| Formula | Space group | Case | experimental value | Functional | Remark | Result |
|---|---|---|---|---|---|---|
| Ir$_2$Cu$_2$Pt | C2/m, monoclinic | - | - | DFT-PBEsol | doubtful: it relaxed to a cell whose proportions differ from the given one's by over 8% | second-order elastic constant C$_{33}$ 423.4 GPa; second-order elastic constant C$_{44}$ 83.70 GPa; Poisson's ratio (Voigt–Reuss–Hill average) 0.310; v$_L$ (polycrystal) 4.916 km/s; isotropic aggregate V$_S$ 2.580 km/s; Debye temperature from elastic constants 362.0 K |
| ZrTi$_2$Se$_6$ | P$\bar{3}$m1, trigonal | - | - | rVV10 | - | second-order elastic constant C$_{33}$ 47.39 GPa; second-order elastic constant C$_{44}$ 13.09 GPa; Poisson's ratio (Voigt–Reuss–Hill average) 0.246 |
| ScSbSe | P4/nmm, tetragonal | - | - | DFT-HSE06 | - | second-order elastic constant C$_{33}$ 118.5 GPa; second-order elastic constant C$_{44}$ 26.92 GPa; Poisson's ratio (Voigt–Reuss–Hill average) 0.202; v$_L$ (polycrystal) 4.620 km/s; isotropic aggregate V$_S$ 2.824 km/s; Debye temperature from elastic constants 322.0 K |
| Pt3Pd3GeSi2 | P-62m | - | - | DFT-PBEsol | - | second-order elastic constant C$_{33}$ 223.9 GPa; second-order elastic constant C$_{44}$ 92.41 GPa; Poisson's ratio (Voigt–Reuss–Hill average) 0.388; v$_L$ (polycrystal) 4.609 km/s; isotropic aggregate V$_S$ 1.971 km/s; Debye temperature from elastic constants 271.7 K |
| Li2RhO2F | P-3m1 | - | - | SOGGA11 | - | second-order elastic constant C$_{33}$ 169.7 GPa; second-order elastic constant C$_{44}$ 44.63 GPa; Poisson's ratio (Voigt–Reuss–Hill average) 0.309; v$_L$ (polycrystal) 5.871 km/s; isotropic aggregate V$_S$ 3.084 km/s; Debye temperature from elastic constants 498.5 K |
| NbTi$_2$AlB | P4/mmm, tetragonal | - | - | DFT-HSE06 | - | second-order elastic constant C$_{33}$ 369.9 GPa; second-order elastic constant C$_{44}$ 78.46 GPa; Poisson's ratio (Voigt–Reuss–Hill average) 0.229; v$_L$ (polycrystal) 7.831 km/s; isotropic aggregate V$_S$ 4.643 km/s; Debye temperature from elastic constants 613.9 K |
| MoP | P$\bar{6}$m2, hexagonal | - | Debye temperature 573 K (hexagonal WC-type, single crystal, calorimetric, specific heat) | DFT-PBEsol | - | second-order elastic constant C$_{33}$ 517.6 GPa; second-order elastic constant C$_{44}$ 183.7 GPa; Poisson's ratio (Voigt–Reuss–Hill average) 0.247; v$_L$ (polycrystal) 7.610 km/s; isotropic aggregate V$_S$ 4.412 km/s; Debye temperature from elastic constants 602.8 K |
| Pd$_2$Ag$_2$Al | I4/mmm, tetragonal | - | - | DFT-PBEsol | - | second-order elastic constant C$_{33}$ 176.7 GPa; second-order elastic constant C$_{44}$ 72.02 GPa; direction-averaged Drude plasma frequency 6.713 eV; ab-plane unscreened plasma frequency 6.277 eV; free-carrier plasma energy in the c direction 7.510 eV; ⟨ρλ⟩ (orientational average) 12.19 10⁻¹⁶ Ω m² |
| Ta$_3$NbHf$_2$C$_6$ | P3m1, trigonal | - | - | DFT-PBEsol | - | second-order elastic constant C$_{33}$ 559.7 GPa; second-order elastic constant C$_{44}$ 255.9 GPa; Poisson's ratio (Voigt–Reuss–Hill average) 0.206; v$_L$ (polycrystal) 6.846 km/s; isotropic aggregate V$_S$ 4.168 km/s; Debye temperature from elastic constants 610.1 K |
| Sc2AgGa | P4/mmm | - | - | DFT-PBEsol | - | second-order elastic constant C$_{33}$ 117.1 GPa; second-order elastic constant C$_{44}$ 61.33 GPa; direction-averaged Drude plasma frequency 4.207 eV; ab-plane unscreened plasma frequency 4.189 eV; free-carrier plasma energy in the c direction 4.244 eV; ⟨ρλ⟩ (orientational average) 11.47 10⁻¹⁶ Ω m² |
| ordered Sc$_{0.6}$In$_{0.4}$N | I4/mmm, tetragonal | - | - | DFT (LDA) | - | second-order elastic constant C$_{33}$ 352.6 GPa; second-order elastic constant C$_{44}$ 137.8 GPa; Poisson's ratio (Voigt–Reuss–Hill average) 0.238; v$_L$ (polycrystal) 7.879 km/s; isotropic aggregate V$_S$ 4.620 km/s; Debye temperature from elastic constants 676.8 K |
| Zr$_2$N$_2$O | I4/mmm, tetragonal | - | - | DFT-PBEsol | - | second-order elastic constant C$_{33}$ 273.3 GPa; second-order elastic constant C$_{44}$ 17.61 GPa; Poisson's ratio (Voigt–Reuss–Hill average) 0.385; v$_L$ (polycrystal) 6.967 km/s; isotropic aggregate V$_S$ 3.010 km/s; Debye temperature from elastic constants 389.9 K |
| V3C2Si | P63/mmc | - | - | DFT-PBEsol | - | second-order elastic constant C$_{33}$ 407.1 GPa; second-order elastic constant C$_{44}$ 185.0 GPa; Poisson's ratio (Voigt–Reuss–Hill average) 0.257; v$_L$ (polycrystal) 8.777 km/s; isotropic aggregate V$_S$ 5.019 km/s; Debye temperature from elastic constants 763.9 K |
| Ti$_2$NbSi$_2$ | P4/mbm, tetragonal | - | - | DFT-HSE06 | - | second-order elastic constant C$_{33}$ 221.1 GPa; second-order elastic constant C$_{44}$ 129.1 GPa; Poisson's ratio (Voigt–Reuss–Hill average) 0.231; v$_L$ (polycrystal) 7.819 km/s; isotropic aggregate V$_S$ 4.624 km/s; Debye temperature from elastic constants 615.9 K |
| V$_4$C$_2$PS | P$\bar{6}$m2, hexagonal | - | - | DFT-PBEsol | - | second-order elastic constant C$_{33}$ 372.2 GPa; second-order elastic constant C$_{44}$ 185.9 GPa; Poisson's ratio (Voigt–Reuss–Hill average) 0.245; v$_L$ (polycrystal) 8.711 km/s; isotropic aggregate V$_S$ 5.061 km/s; Debye temperature from elastic constants 755.6 K |
| Hf$_2$NbMo$_3$ | R$\bar{3}$m, rhombohedral | - | - | DFT-PBEsol | - | second-order elastic constant C$_{33}$ 295.9 GPa; second-order elastic constant C$_{44}$ 63.26 GPa; direction-averaged Drude plasma frequency 4.906 eV; ab-plane unscreened plasma frequency 5.034 eV; free-carrier plasma energy in the c direction 4.641 eV; ⟨ρλ⟩ (orientational average) 12.11 10⁻¹⁶ Ω m² |
| CsGeTlCl$_6$ | P312, trigonal | - | - | DFT-PBEsol | - | second-order elastic constant C$_{33}$ 14.08 GPa; second-order elastic constant C$_{44}$ 5.66 GPa; Poisson's ratio (Voigt–Reuss–Hill average) 0.406; v$_L$ (polycrystal) 2.277 km/s; isotropic aggregate V$_S$ 0.904 km/s; Debye temperature from elastic constants 93.73 K |
| CaHgO$_2$ | R$\bar{3}$m, rhombohedral | - | - | DFT-PBEsol | - | second-order elastic constant C$_{33}$ 256.2 GPa; second-order elastic constant C$_{44}$ 3.91 GPa; Poisson's ratio (Voigt–Reuss–Hill average) 0.392 |
| Pd$_2$Au$_2$Zn | I4/mmm, tetragonal | - | - | DFT-PBEsol | - | second-order elastic constant C$_{33}$ 206.2 GPa; second-order elastic constant C$_{44}$ 76.77 GPa; direction-averaged Drude plasma frequency 6.823 eV; ab-plane unscreened plasma frequency 6.852 eV; free-carrier plasma energy in the c direction 6.763 eV; ⟨ρλ⟩ (orientational average) 10.87 10⁻¹⁶ Ω m² |
| Hf$_4$NiAl | I422, tetragonal | - | - | DFT-PBEsol | - | second-order elastic constant C$_{33}$ 160.8 GPa; second-order elastic constant C$_{44}$ 19.06 GPa; direction-averaged Drude plasma frequency 2.355 eV; ab-plane unscreened plasma frequency 1.962 eV; free-carrier plasma energy in the c direction 2.990 eV; ⟨ρλ⟩ (orientational average) 17.14 10⁻¹⁶ Ω m² |
| Pd$_2$CuAl$_4$ | P4/mmm, tetragonal | - | - | DFT-PBEsol | - | second-order elastic constant C$_{33}$ 175.2 GPa; second-order elastic constant C$_{44}$ 70.98 GPa; Poisson's ratio (Voigt–Reuss–Hill average) 0.342; v$_L$ (polycrystal) 5.754 km/s; isotropic aggregate V$_S$ 2.818 km/s; Debye temperature from elastic constants 382.1 K |
| MgMoN$_2$ | P6$_3$/mmc, hexagonal | at p = 3 GPa | - | DFT-PBEsol | - | second-order elastic constant C$_{33}$ 554.0 GPa; second-order elastic constant C$_{44}$ 188.9 GPa; Poisson's ratio (Voigt–Reuss–Hill average) 0.202; v$_L$ (polycrystal) 9.191 km/s; isotropic aggregate V$_S$ 5.614 km/s; Debye temperature from elastic constants 873.0 K |
| Rh$_3$ZnGa$_2$ | P4/mmm, tetragonal | - | - | DFT-PBEsol | - | second-order elastic constant C$_{33}$ 313.9 GPa; second-order elastic constant C$_{44}$ 102.8 GPa; Poisson's ratio (Voigt–Reuss–Hill average) 0.307; v$_L$ (polycrystal) 5.594 km/s; isotropic aggregate V$_S$ 2.951 km/s; Debye temperature from elastic constants 414.8 K |
| Co$_3$TlAl$_2$ | P4/mmm, tetragonal | - | - | HSE12 | - | second-order elastic constant C$_{33}$ 276.1 GPa; second-order elastic constant C$_{44}$ 79.53 GPa; Poisson's ratio (Voigt–Reuss–Hill average) 0.269; v$_L$ (polycrystal) 5.570 km/s; isotropic aggregate V$_S$ 3.132 km/s; Debye temperature from elastic constants 446.5 K |
| MgCuAl | P$\bar{6}$2m, hexagonal | - | - | DFT-HSE06 | - | second-order elastic constant C$_{33}$ 127.4 GPa; second-order elastic constant C$_{44}$ 33.92 GPa; Poisson's ratio (Voigt–Reuss–Hill average) 0.319; v$_L$ (polycrystal) 5.492 km/s; isotropic aggregate V$_S$ 2.833 km/s; Debye temperature from elastic constants 370.7 K |
| Nb4InGaC2 | P-6m2 | - | - | DFT-PBEsol | - | second-order elastic constant C$_{33}$ 292.2 GPa; second-order elastic constant C$_{44}$ 125.3 GPa; Poisson's ratio (Voigt–Reuss–Hill average) 0.249; v$_L$ (polycrystal) 6.379 km/s; isotropic aggregate V$_S$ 3.687 km/s; Debye temperature from elastic constants 496.0 K |
| W3SnS7Se | P3m1 | - | - | rVV10 | - | second-order elastic constant C$_{33}$ 55.17 GPa; second-order elastic constant C$_{44}$ 2.38 GPa; Poisson's ratio (Voigt–Reuss–Hill average) 0.323 |
| Sr$_2$LaTaO$_6$ | R$\bar{3}$, rhombohedral | - | - | B3LYP | - | second-order elastic constant C$_{33}$ 191.1 GPa; second-order elastic constant C$_{44}$ 45.87 GPa; Poisson's ratio (Voigt–Reuss–Hill average) 0.311; v$_L$ (polycrystal) 5.569 km/s; isotropic aggregate V$_S$ 2.914 km/s; Debye temperature from elastic constants 388.3 K |
| LaRu$_2$As$_2$ | I4/mmm, tetragonal | - | - | DFT-PBEsol | - | second-order elastic constant C$_{33}$ 102.9 GPa; second-order elastic constant C$_{44}$ 64.03 GPa; Poisson's ratio (Voigt–Reuss–Hill average) 0.272; v$_L$ (polycrystal) 4.729 km/s; isotropic aggregate V$_S$ 2.645 km/s; Debye temperature from elastic constants 332.5 K |
| RbAuSe$_2$ | P4/mbm, tetragonal | - | - | DFT-PBEsol | - | second-order elastic constant C$_{33}$ 90.54 GPa; second-order elastic constant C$_{44}$ 9.95 GPa; highest phonon frequency at q = 0 for the cell used in the calculation 227.3 1/cm; Poisson's ratio (Voigt–Reuss–Hill average) 0.285; v$_L$ (polycrystal) 2.447 km/s; isotropic aggregate V$_S$ 1.341 km/s |
| Ta$_3$MoGe$_2$C$_2$ | P3m1, trigonal | - | - | DFT-PBEsol | - | second-order elastic constant C$_{33}$ 315.6 GPa; second-order elastic constant C$_{44}$ 183.8 GPa; Poisson's ratio (Voigt–Reuss–Hill average) 0.294; v$_L$ (polycrystal) 5.526 km/s; isotropic aggregate V$_S$ 2.983 km/s; Debye temperature from elastic constants 414.4 K |
| Y$_3$Rh$_2$Ag | P4/mmm, tetragonal | - | - | DFT-PBEsol | - | second-order elastic constant C$_{33}$ 125.0 GPa; second-order elastic constant C$_{44}$ 36.34 GPa; direction-averaged Drude plasma frequency 4.772 eV; ab-plane unscreened plasma frequency 4.926 eV; free-carrier plasma energy in the c direction 4.448 eV; ⟨ρλ⟩ (orientational average) 12.81 10⁻¹⁶ Ω m² |